wurtzite ZnSe [No. 186] was studied in r²SCAN, where its computed band-gap energy equals 1.75 eV. In the lab, ZnSe (P63mc) shows a band gap of 2.83 eV (wurtzite).
Within PBE, AuGaSTe [R3m] is found to have a near-Fermi-level density of states (DOS, window half-width ≈ 0.2 eV) of 0.132 states/eV per atom.
In2AlGaO6 [Cm] (+1.5% biaxial strain in the (001) plane, other dimensions held) was studied in PBEsol, where its computed band-gap energy equals 1.76 eV.
Within optB88-vdW, hexagonal WSeTe [No. 186] is found to have a volume per atom of 24.2 Å³ per atom.
Within SCAN, cubic CuLi2Sb [No. 225] is found to have a formation enthalpy of -0.29 eV/atom.
Within SevenNet-0 (machine-learned potential), hexagonal ThPd2H2 [No. 191] (remark: doubtful: it relaxed to a cell whose proportions differ from the given one's by over 8%; without LO-TO splitting) is found to have a top zone-centre optical mode of 1168 cm⁻¹.
Within PBE, monoclinic MnMoGe2 [No. 4] is found to have an a-axis length of 4.934 Å, a lattice parameter b of 4.882 Å, a c of 4.946 Å, a crystal density of 8.258 g/cm^3, a mean nearest-neighbour (NN) spacing of 2.495 Å and a cell angle beta (conventional cell) of 90.76 deg.
orthorhombic ordered Sn0.25Si0.75C [No. 38] (+1.6% uniaxial strain along [100]) was studied in GFN1-xTB (tight binding), where its electron band mass equals 0.42 m_0.
monoclinic ordered W0.5Mo0.5O3 [No. 6] (-3% biaxial strain in the (001) plane) was studied in rVV10, where its computed band-gap energy equals 1.00 eV.
Within PBEsol, SnGe3Se4 [Cm] is found to have a volume per atom of 23.0 Å³ per atom.
Within WC, an ultrathin sheet of SnSe (-2% biaxial strain in its plane) is found to have a computed band-gap energy of 0.66 eV.
Within rSCAN, HfSiC2 [R3m] is found to have a computed band-gap energy of 1.58 eV.
monoclinic ZrNbSi2 [No. 6] was studied in MACE-MPA-0 (machine-learned potential), where its volume per atom equals 16.5 Å³ per atom.
trigonal BaAlSiH [No. 156] (+1% biaxial strain in the (10-10) plane) was studied in GW (G0W0 from PBE) (remark: doubtful: the step to a band edge, which was taken from another method's bands, may not hold here), where its computed minimum direct energy gap equals 1.568 eV.
Within PET-OMat-S (machine-learned potential), Zr5Sn3 [P63/mcm] is found to have an arithmetic mean of the Voigt and Reuss shear moduli of 48.15 GPa, a polycrystalline Young's modulus (Hill) of 124.5 GPa, a stiffness matrix element C11 of 179.2 GPa, a stiffness matrix element C12 of 98.22 GPa, a stiffness matrix element C13 of 40.38 GPa and a stiffness matrix element C33 of 187.9 GPa.
zincblende InBi was studied in PBEsol, where its arithmetic mean of the Voigt and Reuss shear moduli equals 14.28 GPa, its polycrystalline Young's modulus (Hill) equals 37.81 GPa, its Poisson's ratio from the Hill-averaged bulk and shear moduli equals 0.323, its polycrystalline longitudinal sound velocity equals 2.780 km/s, its shear sound speed (polycrystalline) equals 1.421 km/s and its θD from elastic constants equals 141.0 K. As measured, InBi (B10 tetragonal, P4/nmm) has a Debye temperature of 140 K (calorimetric, low-temperature limit).
Within r²SCAN, cubic W4GeC3 [No. 215] is found to have a computed band-gap energy of 0.00 eV.
Within PBE+D3(BJ), trigonal TiS2 [No. 164] (-1.5% biaxial strain in the (0001) plane) is found to have a volume per atom of 17.5 Å³ per atom. As measured, unstrained TiS2 (P-3m1) has a volume of 18.96 Å³/atom (diffraction).
Within MACE-MPA-0 (machine-learned potential), orthorhombic Ni2AgCuPd2 [No. 38] is found to have a formation enthalpy of 0.30 eV/atom.
Within PBEsol, BaZnF4 [R-3m] (at 10 GPa) is found to have a computed band-gap energy of 4.12 eV.
Within PBEsol, Li2TiWO6 [R3] is found to have a volume per atom of 10.5 Å³ per atom.
Within PBEsol, rhombohedral CuAl3 [No. 166] (remark: doubtful) is found to have an avg. Fermi velocity vF of 9.189 10⁵ m/s.
In2PAs [R-3m] was studied in PW91, where its computed band-gap energy equals 0.00 eV.
Within r²SCAN, monoclinic CdAlS2Cl [No. 10] is found to have a mean distance d_avg of the 4 nearest atoms from the Al site of 2.308 Å.